Simulation summary

In<sub>5</sub>NP<sub>4</sub> (R3m, #160), -1.5% axial strain in the [0001] direction
functional: HISS
calculated band gap: 0.41 eV

AlSiO<sub>3</sub> (P-31m, #162)
functional: HSE06
calculated band gap: 6.82 eV

BaB<sub>2</sub>GeO<sub>6</sub> (R-3, #148), +0.75% axial strain in the [0001] direction
functional: HSE06
calculated band gap: 6.17 eV

Ba2ScO3F (P4/nmm)
functional: HSE06
calculated band gap: 4.99 eV

YPd<sub>2</sub>CuGa<sub>2</sub> (P-3m1, #164)
functional: PBEsol
calculated band gap: 0.00 eV

Mg2SnO4 (Cmc21)
functional: DD-PBE0+SOC
calculated band gap: 5.37 eV

Ni<sub>3</sub>CuSn<sub>2</sub> (P6/mmm, #191)
functional: HISS
calculated band gap: 0.00 eV

NaYS<sub>2</sub> (P-3m1, #164)
functional: LDA
calculated band gap: 2.11 eV
experiment: NaYS2 (R-3m): band gap 4.01 eV (doped, band edge in photoluminescence excitation)

WSSe (Cm, #8)
functional: HSE06+D3(BJ)
calculated band gap: 1.27 eV
experiment: WSSe (P3m1): optical gap 1.84 eV (film, 1 layer, photoluminescence band centre)

RbPtO<sub>6</sub>Cl (P312, #149)
functional: HSE06
calculated band gap: 3.28 eV

NiInSn (I4/mmm, #139)
functional: HSE06
calculated band gap: 0.00 eV

In<sub>5</sub>Ga<sub>2</sub>P<sub>7</sub> (I-4m2, #119)
functional: HSE06
calculated band gap: 1.57 eV